According to vdW-DF3-opt1, ScGaWO6 [P-31c] has a cell volume per atom of 10.8 Å³/atom.
According to mBEEF, Ni2CuAl3 [P-3m1] has a formation energy of -0.64 eV/atom.
At the HSE06 level, orthorhombic K₂AgLiTeSe [I2₁2₁2₁, #24] shows a ΘD (elastic) of 200.9 K.
At the PET-OMat-S (machine-learned potential) level, Ni2Ag2Zn [I4/mmm] (remark: without LO-TO splitting) shows an ω_max(Γ) of 234 cm^-1.
At the LDA level, half-Heusler VCoGe shows a frequency of the lowest Γ-point optical mode (negative values denote imaginary frequencies) of 262.6 cm^-1.
According to SCAN+rVV10, Cs2SI4 [I4/mmm] has a conduction-band effective mass of 0.52 mₑ.
At the PET-MAD-S 1.6 (machine-learned potential) level, cubic Rb₂PoCl₆ [Fm3̄m, #225] shows a cell volume per atom of 30.9 Å³/atom.
According to PET-MAD-S 1.6 (machine-learned potential), monoclinic CaWO₄ (calcium tungstate) [P2/c, #13] (biaxial ε∥ = -0.8%, (100) plane) has a cell volume per atom of 12.5 Å³/atom. Experimentally, unstrained CaWO4 (I41/a) has a volume of 13.03 Å³/atom (diffraction).
According to HISS, rhombohedral CaTaN₂ [R3̄m, #166] has a frequency of the lowest Γ-point optical mode (negative values denote imaginary frequencies) of 175.2 cm^-1.
At the PBEsol+D3(BJ) level, rhombohedral Sr₂OS [R3̄m, #166] (remark: doubtful: it includes the strain energy of another functional's geometry) shows a formation energy of -2.54 eV/atom.
According to r2SCAN, SrPb3O4 [I4mm] (remark: without LO-TO splitting) has an ω_max(Γ) of 484 cm^-1.
According to PBEsol+SOC, tetragonal V₂Cu₃ [I4/mmm, #139] (same cell size and shape as V₂Co₃) has a mean density of states in a window of roughly ±0.2 eV centred on EF of 0.921 states/eV per atom.
At the DD-RSH-CAM level, trigonal Cs₂Y₂S₃Te [P3m1, #156] shows a calculated Eg of 2.21 eV.
At the PBEsol level, orthorhombic BaZrO₃ (barium zirconate) [Cmmm, #65] shows a calculated Eg of 3.06 eV. Experiment gives BaZrO3 (cubic perovskite, Pm-3m) a band gap of 5.33 eV.
At the PET-OMat-S (machine-learned potential) level, trigonal NaRhSe₂ [P3̄m1, #164] shows a formation energy of -0.70 eV/atom.
At the HSE06+SOC level, NaGdSe2 [R-3m] shows a largest on-site spin moment of 6.827 Bohr magnetons and a largest magnitude of the atomic orbital moment μL of 0.010 Bohr magnetons.
At the PBEsol level, rhombohedral InB₃Sb₄ [R3m, #160] (at 10 GPa) (remark: without LO-TO splitting) shows an ω_max(Γ) of 664 cm^-1.
At the PET-OMat-S (machine-learned potential) level, trigonal SrInP [P3m1, #156] shows a frequency of the lowest Γ-point optical mode (negative values denote imaginary frequencies) of 101.4 cm^-1, a direction-averaged lattice contribution to the thermal conductivity at 300 K of 3.557 W/m·K, a basal-plane (⊥ c) lattice thermal conductivity at T = 300 K of 3.923 W/m·K, a κL,c(300 K) of 2.825 W/m·K and an isotopically pure lattice thermal conductivity κ_pure at 300 K, averaged over x, y and z of 3.565 W/m·K.
At the HSE06 level, rhombohedral Ga₄BP₄Sb [R3m, #160] (at 3 GPa) shows a cell volume per atom of 19.5 Å³/atom.
According to HSE06, orthorhombic Tl₃VO₄ (thallium(I) orthovanadate) [Imm2, #44] has a calculated Eg of 3.38 eV.
At the PBEsol level, hexagonal RbCdSb [P6₃/mmc, #194] shows a cell volume per atom of 36.2 Å³/atom.
According to MACE-MPA-0 (machine-learned potential), trigonal Li₄Se₃S [P3m1, #156] has a bulk modulus of 26 GPa.
According to GFN1-xTB (tight binding), PbSi6C [P-42m] has a mean density of states in a window of roughly ±0.2 eV centred on EF of 0.387 states/eV per atom.
At the PBEsol level, cubic WRu₂Cu [Fm3̄m, #225] shows a mean density of states in a window of roughly ±0.2 eV centred on EF of 1.068 states/eV per atom, an avg. Fermi velocity vF of 3.134 10⁵ m/s, a modulus of rigidity (Hill average) of 80.01 GPa, a Young's modulus (Voigt–Reuss–Hill average) of 220.0 GPa and a Poisson's ratio νH in the Hill approximation of 0.375.